Calculated properties

## NiWO4 (P2/c)
DFT-PBEsol results
remark: not the ground state
cell volume per atom: 10.4 Å³ per atom
measured: volume = 10.65 Å³/atom (diffraction)

## MoPd7 (P-6m2)
MS-B86bl results
cell volume per atom: 14.7 Å³ per atom

## Y4As3P (Pm-3m)
DFT-PBEsol results
remark: doubtful
cell volume per atom: 23.3 Å³ per atom

## BaSbAs2 (C2/m), P = 2 GPa
SG4 results
cell volume per atom: 26.9 Å³ per atom

## Pr2Fe2O3Se2 (I4/mmm)
PET-OMat-S (machine-learned potential) results
cell volume per atom: 17.8 Å³ per atom

## platinum(II) oxide (F-43m)
MACE-MPA-0 (machine-learned potential) results
cell volume per atom: 14.8 Å³ per atom
measured: PtO (P42/mmc): volume = 12.34 Å³/atom (diffraction)

## C4H5ClN2O4 (P21/c), P = 4.5 GPa
r2SCAN+D3(BJ) results
cell volume per atom: 8.6 Å³ per atom
measured: C4H5ClN2O4 (P21/c) at ambient pressure: volume = 10.63 Å³/atom (294 K, diffraction)

## magnesium telluride (R-3m)
DFT (LDA) results
cell volume per atom: 31.1 Å³ per atom
measured: MgTe (P63mc): volume = 32.42 Å³/atom (diffraction)